According to r2SCANh, Bi12GeO20 (I23) (remark: of the electrons alone, at long wavelengths) has an index of refraction (n) of 2.32 and a birefringence of 0.000. Experiment gives it a refractive index of 2.55 (body-centred cubic, at 510 nm, 298 K).
According to PBE0, LiMgPO4 (Pnma) has an atomic volume of 10.0 A^3/atom. As measured, it has a volume of 10.05 Å³/atom (diffraction).
According to HSE06+D3, FeAl2O4 spinel (remark: D3 may have made this false; near a switch in D3) has a rigidity modulus μ of the isotropic aggregate of 85.5 GPa, an E_iso of 227 GPa, an isotropic Poisson ratio ν of 0.326, a stiffness matrix element C11 of 282 GPa, a stiffness matrix element C12 of 184 GPa and a stiffness matrix element C13 of 184 GPa. In the lab, it shows a shear modulus of 84 GPa (hercynite spinel), a Poisson's ratio of 0.324 (spinel, 298 K, Hill average from single-crystal constants, ultrasonic pulse), a C11 of 266 GPa (single crystal, MHz ultrasonics) and a C12 of 182.5 GPa (hercynite, spinel, single crystal, 298 K).
At the SCAN level, Na2In2SiS6 (Cc) shows a cell length a of 12.012 Å, a unit-cell edge length b of 7.836 Å, a lattice constant c of 12.272 Å and a ∠(a, c) of 108.44 degrees.
At the OFR2 level, chalcopyrite CdSiAs2 (I-42d) shows a heat of formation of -0.16 eV atom⁻¹. Experiment gives CdSiAs2 (I-42d) a formation enthalpy of -74.5 kJ/mol.
At the DFT-LDA level, Pb2Nb2O3(SeO3)4 (C2/c) shows a computed energy band gap of 2.40 eV. Measurements on Pb2Nb2O3(SeO3)4 (monoclinic) find a band gap of 3.15 eV.
At the PBE0 level, skutterudite PrRu4P12 shows a cell length a of 8.026 Å. As measured, it has a = 8.049 Å (skutterudite).
At the RPBE level, Yb2Ni12P7 (P-6) shows a heat of formation of -0.68 eV atom⁻¹.
At the HSE06+D3 level, wolframite-type InNbO4 shows a cell length a of 4.820 Å, a unit-cell edge length b of 5.742 Å, a lattice constant c of 5.108 Å and a ∠(a, c) of 91.08 degrees. Experiment gives InNbO4 (P2/c) a = 4.836, b = 5.771, c = 5.144 Å (powder X-ray diffraction, on the paper's own axes).
At the G0W0 from PBE level, Bi7O5F11 (C2) (on the r2SCAN structure) shows a computed energy band gap of 5.74 eV. Experiment gives Bi7O5F11 (C2) a band gap of 4.05 eV (UV-vis diffuse reflectance).
At the PBE0 level, CoSb3 (Im-3) shows a cell length a of 9.003 Å. As measured, it has a = 9.035 Å (skutterudite, 298 K).
At the r²SCAN level, CaGa2O4 (Pna21) (on the r2SCAN+rVV10 structure) shows a high-frequency dielectric constant of 3.31.
According to r²SCAN, P-phase NaNbO3 has an atomic volume of 11.8 A^3/atom. Experimentally, it has a volume of 11.89 Å³/atom (diffraction).
According to BLYP, HgIn2Te4 (I-42m) has an incompressibility of 17 GPa. As measured, it has a bulk modulus of 29.9 GPa (defect stannite, single crystal, 77 K, ultrasonic).
At the GGA-PBE level, CsSbS2 (P21/c) shows a heat of formation of -0.75 eV atom⁻¹.
At the r2SCAN+D3 level, CsCl-type CsBr shows an incompressibility of 17 GPa. In the lab, it shows a bulk modulus of 16 GPa (cubic, 293 K, polycrystal average from single-crystal data).
According to vdW-DF2, Cu2MnAl Heusler alloy (Fm-3m) has an atomic volume of 13.9 A^3/atom. In experiments on it, the volume is 13.17 Å³/atom (diffraction).
According to HSEsol, 3C-SiC (F-43m) has an incompressibility of 238 GPa. Measurements on it find a bulk modulus of 225 GPa (zinc blende (3C, beta), quoted earlier experiment).
According to vdW-DF3-opt2, cementite (Fe3C) (Pnma) has a cell length a of 4.978 Å, a unit-cell edge length b of 6.693 Å and a lattice constant c of 4.428 Å. Experimentally, it has a = 5.09 Å (oP16, on the paper's own axes).
According to BEEF-vdW, CuAl2-type FeGe2 has an atomic volume of 14.7 A^3/atom.
At the GGA-PBE level, cubic BaF2 (Fm-3m) shows an atomic volume of 20.3 A^3/atom. As measured, it has a volume of 19.86 Å³/atom (diffraction).
According to SCAN, tetragonal KBH4 has a heat of formation of -0.47 eV atom⁻¹. Measurements on KBH4 (Fm-3m) find a formation enthalpy of -54.4 kcal/mol, or -0.393 eV/atom (298 K, solution calorimetry).
At the r2SCAN-L level, stibnite Sb2S3 (remark: without LO-TO splitting) shows a maximum zone-center phonon frequency (no LO-TO splitting) of 340 cm⁻¹.
According to MS2, β-GaS (P63/mmc) has a rigidity modulus μ of the isotropic aggregate of 12.1 GPa, an E_iso of 29.2 GPa, an isotropic Poisson ratio ν of 0.208, a stiffness matrix element C11 of 111 GPa, a stiffness matrix element C12 of 27.0 GPa and a stiffness matrix element C13 of 2.0 GPa. As measured, GaS (P63/mmc) has a C11 of 157 GPa (β, single crystal, Brillouin scattering), a C12 of 33 GPa and a C13 of 15 GPa (295 K, ultrasound).